First-principles data

Crystal & Space group & System & experimental value & Theory & Calculated energy gap [eV] \\
\hline
ordered Cs₃Ta₀.₅Nb₀.₅Po₄ & P4̄3m & - & - & HSE06 & 1.82 \\
InGaS₃ & Cmc2₁ & - & InGaS3 (P61): band gap = 2.73 eV (imaging spectroscopic ellipsometry) & PBEsol+D3(BJ) & 1.68 \\
Zr4TiAl3 & Fmmm & - & - & optB88-vdW & 0.00 \\
CaCu2O3 & Pmmn & -3% uniaxial strain along [100] & - & SG4 & 0.00 \\
Co3Ni2 & P4/mmm & - & - & vdW-DF-cx & 0.00 \\
LuFe2O4 & R-3m & - & optical gap = 0.5 eV (roughly, the onset of charge transfer from Fe²⁺ to Fe³⁺, at an unstated temperature, from optical transmittance, on a single crystal) & PBEsol & 0.00 \\
ordered Mg₀.₅Cd₀.₂₅Zn₀.₂₅Te & Cm & ε_[001] = -0.5%, uniaxial & - & TPSSh & 2.21 \\
Nb₂GaC & R3m & - & - & HSE06 & 0.00 \\
Mo₃Au₂ & I4/mmm & - & - & HSE06 & 0.00 \\
AuI & Cmcm & - & - & DD-RSH-CAM & 3.87 \\
Cr4InTe8 & F-43m & spins up-up-down-down & - & HSE12s & 0.00 \\
ordered Sr₀.₅Ca₀.₅PbTe₂ & Cmmm & - & - & evGW0@r2SCAN & 1.53 \\
ScV₂B₆ & P6₃/mmc & - & - & AM05 & 0.00 \\
PbNa2GeO4 & I222 & - & - & PBEsol & 2.75 \\
La₄Y₃AlO₁₂ & P1̄ & - & - & evGW@r2SCAN & 8.03 \\
CS₂ & Cmce & under an applied pressure of 0.5 GPa & - & r2SCAN+D3(BJ) & 3.07 \\